DFT results

Ag2Cl6Re in #148 / rev-vdW-DF2 / volume: 22.8 Å³/atom [measured: volume 23.19 Å³/atom (293 K, diffraction)]
θ-Al2O3 / DFT (LDA) / theoretical smallest direct gap: 4.749 eV [measured: Al2O3 (α, R-3c): band gap 8.8 eV (direct)]
MoS2Se2Ta in #187, neutral Se vacancy, supercell size: 24 atoms / r2SCAN+D3(BJ) / density of states within about 0.4 eV of the Fermi level: 0.408 states/eV per atom
FeH2O5S in #15, N-for-O substitution (4-fold site), sublattice concentration 1/20 / DFT-r2SCAN / net spin moment of the cell: 17 μB / largest spin moment on one atom: 3.916 μB
Cd5SeTe4 in #160, Sb-for-Te substitution (site 4 of 4), 25% Sb-doped / DFT (LDA) (remark: doubtful) / net spin moment of the cell: 0.000 μB / largest spin moment on one atom: 0.000 μB
AlAs3GaIn in #44 / PBE+D3 (remark: doubtful: it includes the strain energy of another functional's geometry) / formation energy: -0.34 eV/atom
(11-20) CSi3 surface in #156, film 3.4 angstroms in thickness / DFT-PBE / electron affinity: 4.44 eV
Ca2CdHgS4 in #156, P-for-S substitution (next to 1 Ca and 3 Cd), 25% P-doped / DFT-PBE / lattice constant a: 4.292 Å / lattice constant c: 14.64 Å / mean distance from the doped site to its 4 nearest neighbours: 2.733 Å / change in volume per atom: 1.105 %
HfO8Ti2Zr in #3, neutral Zr antisite on the Ti site (site 2 of 2), 24-atom supercell, referenced to the pure elements / DFT-r2SCAN / formation energy: -1.21 eV
(100) HfSSi surface in #129, film 8.8 angstroms in thickness / DFT-PBEsol / surface energy: 1.81 J/m2
N5Nb3PTa3 in #5 / PET-OMAD-S (machine-learned potential) / shear modulus (Hill average): 171.0 GPa / Young's modulus (Hill average): 427.6 GPa / highest zone-centre vibration of the computed cell: 556.4 cm⁻¹ / energy of mixing from TaNbP2 and TaNbN2 in the C2 structure: 159.3 meV/atom / Poisson's ratio (Hill average): 0.250 / longitudinal speed of sound in a polycrystal: 6.812 km/s
(11-20) MgO2Zn surface in #156, film 6.5 angstroms in thickness / DFT-PBEsol / theoretical band gap: 2.22 eV [measured: Mg0.5Zn0.5O (alloy): band gap 4.5 eV (film, metastable solid solution)]